{"compound": "K2PdS2", "space_group": "Immm", "method": "HSE06 hybrid DFT", "formation energy from the elements [eV/atom]": -1.04}
{"compound": "Li2ZnSiS4", "space_group": "Pmn21", "method": "r2SCAN meta-GGA", "D_calc [g cm⁻³]": 2.53, "energy above the convex hull of competing phases [meV per atom]": 11, "crystal binding energy relative to isolated atoms [eV/atom]": 3.81}
{"compound": "RbBaBr3", "space_group": "R3c", "method": "r2SCAN+rVV10", "formation energy from the elements [eV/atom]": -2.25}
{"compound": "Y₂MoO₃(SeO₃)₃", "space_group": "P-1, No. 2", "method": "r2SCAN meta-GGA", "atomic volume [Å^3/atom]": 13.2, "observed": "volume = 13.04 Å³/atom (298 K, diffraction)"}
{"compound": "ScFe₂", "space_group": "Fd-3m, No. 227", "system": "transition: Curie", "method": "PBE linear response, mean field", "mean-field TC from linear-response exchange parameters [K]": 901}
{"compound": "LiSbP₂Se₆", "space_group": "R-3, No. 148", "method": "r2SCAN, of the electrons alone, at long wavelengths", "refraction index": 2.794, "linear birefringence": 0.798}
{"compound": "AcCuO₂", "space_group": "R-3m, No. 166", "method": "r2SCAN meta-GGA", "calculated direct gap Eg^dir [eV]": 2.60}
{"compound": "Ge₂Sb₂Te₅ (GST)", "space_group": "R-3m, No. 166", "method": "r2SCAN+D4", "D_calc [g cm⁻³]": 6.25, "energy above the convex hull of competing phases [meV per atom]": 16, "observed": "Ge2Sb2Te5 (trigonal, P-3m1): density = 6.441 g/cm³ (X-ray density)"}